Simulation summary

formula, space group, case, functional, remark, result, experiment
SnGeSe2, "Pmn21, No. 31", (010) in-plane biaxial strain of +0.8%, rev-vdW-DF2, -, a-axis lattice constant 4.065 Å; cell parameter along the b axis 11.24 Å; length of lattice vector c 4.488 Å; ρ_calc 5.659 g/cm³; mean nearest-neighbor separation 2.686 Å; minimum first-shell coordination distance d_min of Ge 2.584 Å, -
β-trisilicon tetranitride, -, -, PBEsol, -, lowest q = 0 optical phonon frequency ν_opt (minus sign if imaginary) 174.2 1/cm; mean electronic dielectric constant ε∞ 4.317, electronic permittivity 4
magnesium germanium nitride, "P3m1, No. 156", -, PBEsol, -, volume per atom 12 Å³/atom, -
VW2N3, "R32, No. 155", "R32-ordered, unlike-pair fraction 42%", r2SCAN, doubtful: it includes the strain energy of another functional's geometry, formation energy per atom -0.6 eV/atom, -